First-principles data

Ga2AlN3 [Cmc21] / DFT-HSE06 / calculated minimum direct energy gap 4.019 eV; vs experiment: Ga2AlN3 (alloy, P63mc): band gap 4.09 eV (film, photoluminescence peak)
RbCdYBr5Cl [P1], ε_[001] = +2%, uniaxial / TASK / calculated minimum direct energy gap 5.086 eV
Sr2CaO3 [P-3m1], (0001) plane strained biaxially by +0.5% / DFT-HSE06 / calculated minimum direct energy gap 5.041 eV
Cd2Zn2S3Se [Cmm2], ε_[010] = +2.4%, uniaxial / r2SCAN0 / calculated minimum direct energy gap 3.131 eV
Ba2GaO3Cl [P4/nmm] / DD-RSH-CAM / calculated minimum direct energy gap 5.216 eV
Na2PoI6 [I4/m] / LDA (VWN) / calculated minimum direct energy gap 1.912 eV
Hg4ZnS4Se [R3m] / DFT-HSE06 / calculated minimum direct energy gap 0.647 eV
In5AlAs6 [P3m1] / DFT-HSE06 / calculated minimum direct energy gap 0.691 eV
Na2MgHgF6 [R3], ε_[1-100] = +0.5%, uniaxial / DFT (LDA) / calculated minimum direct energy gap 3.212 eV
GaAlInB2N5 [Cm] / QSGW / calculated minimum direct energy gap 3.918 eV
LuBS3 [C2/m] / r2SCAN+D3(BJ)-ATM+SOC / calculated minimum direct energy gap 2.019 eV
BeMgCd2Te4 [P-42m], (001) plane strained biaxially by +1.6% / DD-r2SCANH / calculated minimum direct energy gap 2.711 eV